Calculated properties

Task: estimate the HSE06@PBE result for ordered Ga₀.₈₇₅Al₀.₁₂₅N (P3m1, #156) (+2% biaxial (0001) strain at constant perpendicular cell length).
Answer: theoretical E_g 3.09 eV

Q: What does DFT-PBEsol give for Ti₂Nb₂VN₅ (I4mm, #107) ((100) in-plane biaxial strain of +2%)?
A: The DOS within ~0.2 eV of E_F is 0.521 states/eV per atom and the mean biaxial stress (tension positive) is 9.893 GPa.

Task: estimate the PET-OMat-S (machine-learned potential) result for GaAlNP (Pmc21).
Answer: formation energy from the elements -0.57 eV per atom

Task: estimate the revTPSS result for ordered Sn₀.₆Ge₀.₄ (P4/mbm, #127) (+1% axial strain in the [110] direction).
Answer: volume 23.2 Å³/atom

Task: estimate the DFT-PBE result for ordered In₀.₂₅Ga₀.₂₅Al₀.₅N (P4̄2m, #111).
Answer: lowest Γ-point phonon frequency excluding acoustic modes (imaginary reported as negative) 152.1 1/cm

Task: estimate the DFT-PBEsol result for LiAgF2 (R-3m).
Answer: a 2.931 Å, lattice parameter c 17.34 Å, calculated density 5.900 g/cm³ and mean NN distance 2.129 Å

Task: estimate the DFT-PBEsol result for Hf₂Ti₅IrSi₈ (Pm, #6) ((010) in-plane biaxial strain of +1.2%).
Answer: volume 15.1 Å³/atom

Q: What does PET-OMat-S (machine-learned potential) give for ordered AlP₀.₇₅As₀.₂₅ (Amm2, #38)?
A: The volume is 21.5 Å³/atom.

Q: What does DFT-PBE give for YFeCo₃C (P6/mmm, #191)?
A: The volume is 12.2 Å³/atom.

Q: What does DFT-PBEsol give for L10 NiFe ((100) in-plane biaxial strain of +3%)?
A: The net magnetization is 1.60 μ_B/atom.
In the lab, unstrained Fe0.5Ni0.5 (alloy, Fm-3m) shows a saturation moment per atom of 1.65 μB (magnetisation).

Q: What does PBE+D3(BJ) give for ordered Cd₀.₅Hg₀.₅Se (R3m, #160) (remark: doubtful: it includes the strain energy of another functional's geometry)?
A: The formation energy from the elements is -0.35 eV per atom.

Q: What does revTPSS give for Ba₂NbSnO₆ (P4/mmm, #123) ((110) in-plane biaxial strain of +1.6%) (remark: doubtful)?
A: The DOS within ~0.2 eV of E_F is 0.117 states/eV per atom.

Q: What does HSE06@PBE give for SiO₂ (P1, #1) ((001) in-plane biaxial strain of -1%)?
A: The theoretical E_g is 7.51 eV.
Experiment gives unstrained SiO2 (phase not stated) a band gap of 9.0 eV (300 K).

Q: What does DFT-r2SCAN give for 8H-ZnS ((0001) in-plane biaxial strain of +1.2%)?
A: The volume is 19.9 Å³/atom.
In the lab, unstrained ZnS (8-layer polytype, P63mc) shows a volume of 19.71 Å³/atom (diffraction).

Task: estimate the Tersoff (force field) result for ordered Ge₀.₂Si₀.₈ (R3̄m, #166).
Answer: volume 20.5 Å³/atom

Q: What does AM05 give for Ga₂AlP₂As (P3m1, #156)?
A: The direction-averaged hole mass m_h (harmonic mean) is 0.222 m_0.

Q: What does DFT-PBE give for LuYAl₂O₆ (I4̄2m, #121) (remark: doubtful: it includes the strain energy of another functional's geometry)?
A: The formation energy from the elements is -3.25 eV per atom.

Q: What does AM05 give for a two-dimensional crystal of BiScSeTe₂ (uniaxial ε = +2.4% along the shortest lattice translation)?
A: The IP is 5.45 eV.

Q: What does DFT-PBEsol give for ZrSe₂ (P4₂/nmc, #137)?
A: The lowest Γ-point phonon frequency excluding acoustic modes (imaginary reported as negative) is -43.22 1/cm.

Q: What does HSE03 give for ordered Ge₀.₂₅Si₀.₇₅ (P2₁/m, #11) (pressure: 1.5 GPa)?
A: The theoretical lowest direct band-gap energy E_dir is 0.687 eV.

Task: estimate the DFT-PBEsol result for Zn₃GeO₄ (Cm, #8).
Answer: a 5.559 Å, b lattice parameter 5.421 Å, lattice parameter c 6.926 Å, calculated density 5.427 g/cm³, mean NN distance 1.933 Å and cell angle beta (conventional cell) 102.7 deg

Task: estimate the DFT-PBE result for SnS₂ (P4₂/mnm, #136).
Answer: volume 25.0 Å³/atom

Task: estimate the HSE06@PBE result for SnSi3O8 (Cmmm) (+1.2% uniaxial strain along [100]).
Answer: theoretical lowest direct band-gap energy E_dir 5.322 eV

Task: estimate the DFT-PBEsol result for ordered Ga₀.₅Al₀.₅N (Cm, #8).
Answer: formation energy from the elements -1.07 eV per atom